DFT results

With SevenNet-l3i5 (machine-learned potential), we obtain for Mg5ZnO6 [P31m] a V/N of 12.3 Å³/atom.
Calculations on In5AlP6 [Pm] with PBE yield a V/N of 25.4 Å³/atom.
With PBE, we obtain for Fe [Fm-3m] (remark: doubtful) a V/N of 10.7 Å³/atom. Measurements on Fe (Im-3m) find a volume of 11.78 Å³/atom (diffraction).
Calculations on Li2CdSiO4 [C2221] with MACE-MPA-0+D3(BJ) (machine-learned potential) yield a V/N of 11.8 Å³/atom. Measurements on Li2CdSiO4 (Pnma) find a volume of 11.11 Å³/atom (diffraction).
With PBEsol, we obtain for Pt5Rh3 [I4/mmm] a V/N of 14.4 Å³/atom.
With MACE-MPA-0 (machine-learned potential), we obtain for Hg5SeTe4 [Cm] a V/N of 35.9 Å³/atom.
Calculations on half-Heusler GdPtBi with r2SCAN yield a V/N of 25.6 Å³/atom.
Calculations on Au3In2GaSb2 [Pmm2] with PET-OMAD-S (machine-learned potential) yield a V/N of 23.7 Å³/atom.